Simulation summary

| formula | symmetry | system | method | remark | result | experimental value |
|---|---|---|---|---|---|---|
| Sb | P63/mmc | - | SCAN | - | volume per atom 26 A^3/atom | volume 25.11 Å³/atom (diffraction) |
| RuNiGe4 | R-3m | -1% (10-10) biaxial strain | PET-OMAD-S (machine-learned potential) | - | volume per atom 16 A^3/atom | - |
| Rb3NbO8 | I-42m | - | PBE0@PBE | - | calculated direct band gap 6.046 eV | - |
| GeZr4O10 | I4/mmm | - | DFT (PBEsol) | - | volume per atom 11 A^3/atom | - |
| α-NaVO3 | C2/c | -2% (001) biaxial strain | PET-MAD-S 1.6 (machine-learned potential) | - | volume per atom 13 A^3/atom | unstrained NaVO3 (Cc): volume 13.74 Å³/atom (diffraction) |
| ZnS | P6222 | - | PBE+D3 | - | volume per atom 18 A^3/atom | ZnS (P63mc): volume 19.81 Å³/atom (diffraction) |
| CO2 | C2/c | - | DFT (PBE) | - | volume per atom 8 A^3/atom | CO2 (Pa-3): volume 14.82 Å³/atom (150 K, diffraction) |
| MnCoPb | F-43m | - | DFT (PBEsol) | - | magnetization M 1.1 μB per atom | - |
| Al3As2Sb | P3m1 | +1.5% strain along the [1-100] axis, no transverse cell relaxation | DFT (r2SCAN) | - | calculated direct band gap 0.684 eV | - |
| BaTiO3 | Amm2 | - | DFT (PBE) | without LO-TO splitting | maximum zone-center phonon frequency (no LO-TO splitting) 551 1/cm | highest zone-centre phonon 532 cm⁻¹ (Raman scattering) |
| diamond cubic Sn | - | - | DFT (LDA) | - | density of states within about 0.2 eV of the Fermi energy 0.077 states/eV per atom | - |
| CsKMnF6 | F-43m | - | PBE0 | - | magnetization M 0.3 μB per atom | - |
| WS3 | Pm-3m | +1.2% (111) biaxial strain | PET-OMAD-S (machine-learned potential) | without LO-TO splitting | maximum zone-center phonon frequency (no LO-TO splitting) 389 1/cm | - |
| Sr2TiRuO6 | P4/mmm | - | r2SCAN+rVV10 | doubtful | degree of spin polarisation around EF -86.89 %; maximum site-projected spin moment 1.449 μB | - |
| Pt3SSe2Te3 | - | two-dimensional (2D) nanosheet | rSCAN | doubtful | work function φ 5.2 eV | - |
| ordered MoSe1.5Te0.5 | P3m1 | under uniaxial strain of +2.4% in the [11-20] direction | DFT (r2SCAN) | - | calculated direct band gap 1.055 eV | MoSe1.5Te0.5 (alloy, P63/mmc): optical gap 1.42 eV (1 layer, photoluminescence peak) |
| low quartz (SiO2) | - | at a pressure of 16 GPa | HSEsol | - | calculated direct band gap 8.598 eV | SiO2 (P42/mnm) at ambient pressure: optical gap 8.75 eV (single crystal, 290 K, optical absorption threshold) |
| AlSb | Cmcm | - | DFT (r2SCAN) | - | volume per atom 25 A^3/atom | AlSb (F-43m): volume 28.86 Å³/atom (diffraction) |
| PtNi5 | C2/m | - | MACE-MPA-0 (machine-learned potential) | - | bulk modulus K 218 GPa | - |
| Cs2FCl | R-3m | - | DFT (PBEsol) | - | bulk modulus K 19 GPa | - |
| NiCu2Al | Cmmm | - | PET-OMat-S (machine-learned potential) | without LO-TO splitting | maximum zone-center phonon frequency (no LO-TO splitting) 316 1/cm | - |
| GeSc2Te4 | - | sheet | DFT (PBEsol) | doubtful | work function φ 4.9 eV | - |
| Fe2Mn3 | I4/mmm | - | DFT (PBEsol) | not the ground state | magnetization M 1.4 μB per atom | - |
| ordered Zr1.5Hf1.5N4 | Imm2 | - | PET-MAD-S 1.6 (machine-learned potential) | - | min. optical phonon freq. at Γ (imag. as negative) 78.53 1/cm | - |
| Na2AgAl3O6 | C2/m | C2/m order with 67% unlike pairs | MACE-MPA-0 (machine-learned potential) | - | volume per atom 10 A^3/atom | - |
| InGaAlAs3 | Cm | - | HSE06@PBE | - | calculated direct band gap 0.753 eV | - |
| Al3P2Sb | P3m1 | - | DFT (PBE) | - | min. optical phonon freq. at Γ (imag. as negative) 62.54 1/cm | - |
| PtNi3Ge4 | P4/mmm | - | DFT (PBE) | - | density of states within about 0.2 eV of the Fermi energy 0.523 states/eV per atom | - |
| DyMnAl4 | Pmma | - | DFT (PBE) | - | formation energy per atom -0.4 eV atom⁻¹ | - |
| Ti5NbN6 | P-3m1 | under uniaxial strain of +0.75% in the [1-100] direction | SevenNet-0 (machine-learned potential) | - | volume per atom 10 A^3/atom | - |
| Ca2InSbO6 | P4/mmm | - | hybrid DFT (HSE06) | - | calculated direct band gap 3.711 eV | Ca2InSbO6 (P21/c): band gap 4.5 eV (powder, diffuse reflectance) |
| TiSn3S3Se5 | P3m1 | +1% (0001) biaxial strain | PBE+D3(BJ) | - | unit cell dimension a 3.744 Å; c 23.37 Å; density 5.239 g/cc; mean distance to the closest neighbouring atom 2.626 Å; shortest center-to-vertex distance in the Sn coordination polyhedron 2.608 Å; distance from Sn to its farthest first-shell neighbor 2.703 Å | - |